Computed values

Within vdW-DF3-opt1, trigonal Hf3S5Te [P3m1] is found to have a density of electronic states g(E) within roughly 0.2 eV on either side of the Fermi level of 0.207 states/eV per atom.

Within HSE, cubic RhGa [Pm-3m] (in the CoGa lattice) is found to have a density of electronic states g(E) within roughly 0.2 eV on either side of the Fermi level of 0.189 states/eV per atom and a mean Fermi velocity ⟨v_F⟩ of 8.164 10⁵ m/s.

Within GGA-PBEsol, hexagonal MgSn5 [P-62m] (uniaxial [0001] strain of +0.75%) is found to have a density of electronic states g(E) within roughly 0.2 eV on either side of the Fermi level of 0.497 states/eV per atom, an E_strain of 0.401 meV atom⁻¹ and a tension-positive uniaxial stress of 0.576 GPa.

Cu3Au-type TiPt3 (P = 4 GPa) was studied in HISS+SOC, where its density of electronic states g(E) within roughly 0.2 eV on either side of the Fermi level equals 0.194 states/eV per atom and its mean Fermi velocity ⟨v_F⟩ equals 3.597 10⁵ m/s.

CaZr2Ni2 [I4/mmm] (on the lattice of CaZr2Ir2) was studied in r²SCAN+rVV10, where its density of electronic states g(E) within roughly 0.2 eV on either side of the Fermi level equals 0.707 states/eV per atom.

Within LDA (VWN), CoAuIn3 [P3m1] (at 6 GPa) is found to have a density of electronic states g(E) within roughly 0.2 eV on either side of the Fermi level of 0.331 states/eV per atom.

tetragonal LaSc2Zn [P4mm] was studied in rev-vdW-DF2, where its density of electronic states g(E) within roughly 0.2 eV on either side of the Fermi level equals 1.376 states/eV per atom and its mean Fermi velocity ⟨v_F⟩ equals 2.093 10⁵ m/s.

Within r²SCAN+D4, rhombohedral Bi [R-3m] (+1.6% biaxial strain in the (11-20) plane, other dimensions held) is found to have a density of electronic states g(E) within roughly 0.2 eV on either side of the Fermi level of 0.084 states/eV per atom.

Within r²SCAN, D022 titanium trialuminide [I4/mmm] is found to have a density of electronic states g(E) within roughly 0.2 eV on either side of the Fermi level of 0.406 states/eV per atom, a mean Fermi velocity ⟨v_F⟩ of 5.007 10⁵ m/s, a polarization-averaged intraband plasma energy of 4.419 eV, an in-plane Drude plasma frequency of 4.552 eV, a Drude plasma frequency for light polarized along c of 4.139 eV and a direction-averaged resistivity scaling figure of merit (ρ_0λ) of 14.29 10⁻¹⁶ Ω m².

Within SOGGA11, rhombohedral In2Ga2N3Sb [R3m] (P = 4 GPa) is found to have a density of electronic states g(E) within roughly 0.2 eV on either side of the Fermi level of 0.166 states/eV per atom.

Within DFT-LDA, tetragonal WPt2 [I4/mmm] is found to have a density of electronic states g(E) within roughly 0.2 eV on either side of the Fermi level of 0.549 states/eV per atom.

Within r²SCAN-L, tetragonal Cu3Ni [I4/mmm] is found to have a density of electronic states g(E) within roughly 0.2 eV on either side of the Fermi level of 0.465 states/eV per atom and a mean Fermi velocity ⟨v_F⟩ of 5.403 10⁵ m/s.

rock-salt GaTe [Fm-3m] (+2.25% biaxial strain in the (001) plane, other dimensions held) was studied in PBEsol+SOC, where its density of electronic states g(E) within roughly 0.2 eV on either side of the Fermi level equals 0.424 states/eV per atom and its mean Fermi velocity ⟨v_F⟩ equals 10.72 10⁵ m/s.

VCo2Zn [Fm-3m] was studied in GGA-PBEsol, where its density of electronic states g(E) within roughly 0.2 eV on either side of the Fermi level equals 0.810 states/eV per atom, its mean Fermi velocity ⟨v_F⟩ equals 1.628 10⁵ m/s, its spin polarisation of the electronic states near the Fermi level equals 63.20 % and its maximum atom-resolved spin moment equals 0.524 μB.

tetragonal AlMo7 [P4/mmm] was studied in HSE, where its density of electronic states g(E) within roughly 0.2 eV on either side of the Fermi level equals 0.530 states/eV per atom, its G_H equals 116.5 GPa, its modulus of elasticity (Hill average) equals 303.3 GPa, its elastic stiffness c11 equals 417.6 GPa, its elastic stiffness c12 equals 181.9 GPa and its elastic stiffness c13 equals 174.6 GPa.

cubic FeCoAl2 [Fm-3m] was studied in HSE12, where its density of electronic states g(E) within roughly 0.2 eV on either side of the Fermi level equals 0.225 states/eV per atom and its mean Fermi velocity ⟨v_F⟩ equals 8.456 10⁵ m/s.

Within DFT-LDA, rhombohedral Mn4STe3 [R3m] (remark: not the ground state) is found to have a density of electronic states g(E) within roughly 0.2 eV on either side of the Fermi level of 0.648 states/eV per atom, a spin polarisation of the electronic states near the Fermi level of -64.34 % and a maximum atom-resolved spin moment of 4.589 μB.

Within GGA-PBEsol, cubic Ru7Pd [Im-3m] is found to have a density of electronic states g(E) within roughly 0.2 eV on either side of the Fermi level of 1.964 states/eV per atom.

L21 Co2FeAl (-3.6% [001] uniaxial strain, lateral dimensions fixed) was studied in MVS, where its density of electronic states g(E) within roughly 0.2 eV on either side of the Fermi level equals 0.450 states/eV per atom, its mean Fermi velocity ⟨v_F⟩ equals 4.591 10⁵ m/s, its spin polarisation of the electronic states near the Fermi level equals -25.61 % and its maximum atom-resolved spin moment equals 2.946 μB. In the lab, CoFe0.5Al0.5 (Pm-3m) shows an ordered moment of 2.68 μB (film, 10 nm, for Fe, 300 K, XMCD sum rules).

Y2N [R-3m] was studied in r²SCAN, where its density of electronic states g(E) within roughly 0.2 eV on either side of the Fermi level equals 0.651 states/eV per atom, its mean Fermi velocity ⟨v_F⟩ equals 3.469 10⁵ m/s, its polarization-averaged intraband plasma energy equals 3.432 eV, its in-plane Drude plasma frequency equals 3.935 eV, its Drude plasma frequency for light polarized along c equals 2.088 eV and its direction-averaged resistivity scaling figure of merit (ρ_0λ) equals 16.27 10⁻¹⁶ Ω m².

Within GGA-PBEsol, rhombohedral Cu3InSnSe2 [R-3m] is found to have a density of electronic states g(E) within roughly 0.2 eV on either side of the Fermi level of 0.465 states/eV per atom, a G_H of 21.29 GPa, a modulus of elasticity (Hill average) of 56.58 GPa, an elastic stiffness c11 of 73.26 GPa, an elastic stiffness c12 of 41.54 GPa and an elastic stiffness c13 of 38.27 GPa.

orthorhombic Zr5Ru [Cmmm] (in the Nb5Ru lattice) was studied in r²SCAN+SOC, where its density of electronic states g(E) within roughly 0.2 eV on either side of the Fermi level equals 0.920 states/eV per atom.

Within WC, orthorhombic TaPt2 [Cmcm] is found to have a density of electronic states g(E) within roughly 0.2 eV on either side of the Fermi level of 0.444 states/eV per atom and a relative energy vs. the I4/mmm polymorph of -6.65 meV atom⁻¹.

rhombohedral Ti3Mo3PtAl [R3] was studied in r²SCAN+D3(BJ), where its density of electronic states g(E) within roughly 0.2 eV on either side of the Fermi level equals 0.862 states/eV per atom.

Within GGA-PBEsol, hexagonal Ti6In2P [P-62m] is found to have a density of electronic states g(E) within roughly 0.2 eV on either side of the Fermi level of 0.832 states/eV per atom, a G_H of 54.76 GPa, a modulus of elasticity (Hill average) of 142.4 GPa, an elastic stiffness c11 of 189.8 GPa, an elastic stiffness c12 of 75.77 GPa and an elastic stiffness c13 of 97.83 GPa.

Within GGA-PBEsol, monoclinic Cu5In [C2/m] ((001) biaxial strain, ε = -3%) is found to have a density of electronic states g(E) within roughly 0.2 eV on either side of the Fermi level of 0.308 states/eV per atom and a half-trace of the in-plane stress tensor (compression negative) of -8.956 GPa.

Within r²SCAN, TiPtCoAl [F-43m] (remark: not the ground state) is found to have a density of electronic states g(E) within roughly 0.2 eV on either side of the Fermi level of 0.205 states/eV per atom, a mean Fermi velocity ⟨v_F⟩ of 2.965 10⁵ m/s, a spin polarisation of the electronic states near the Fermi level of 84.50 % and a maximum atom-resolved spin moment of 1.698 μB.

Within AM05+U, tetragonal InGdPtGe2 [I-4m2] is found to have a density of electronic states g(E) within roughly 0.2 eV on either side of the Fermi level of 0.492 states/eV per atom, a spin polarisation of the electronic states near the Fermi level of -1.79 % and a maximum atom-resolved spin moment of 6.935 μB.

rhombohedral VPbO2 [R-3m] (uniaxial [11-20] strain of +1%) was studied in BEEF-vdW, where its density of electronic states g(E) within roughly 0.2 eV on either side of the Fermi level equals 0.917 states/eV per atom, its mean Fermi velocity ⟨v_F⟩ equals 2.197 10⁵ m/s, its spin polarisation of the electronic states near the Fermi level equals 91.01 %, its maximum atom-resolved spin moment equals 1.737 μB, its E_strain equals -1.593 meV atom⁻¹ and its tension-positive uniaxial stress equals -0.422 GPa.

WNi3Mg2 [P4/mmm] was studied in r²SCAN, where its density of electronic states g(E) within roughly 0.2 eV on either side of the Fermi level equals 0.574 states/eV per atom.

MnNi5 [P-6m2] was studied in DFT-LDA, where its density of electronic states g(E) within roughly 0.2 eV on either side of the Fermi level equals 1.786 states/eV per atom, its spin polarisation of the electronic states near the Fermi level equals -42.40 % and its maximum atom-resolved spin moment equals 0.578 μB.

Within BEEF-vdW, Ti4AlC2As [P-6m2] is found to have a density of electronic states g(E) within roughly 0.2 eV on either side of the Fermi level of 0.559 states/eV per atom.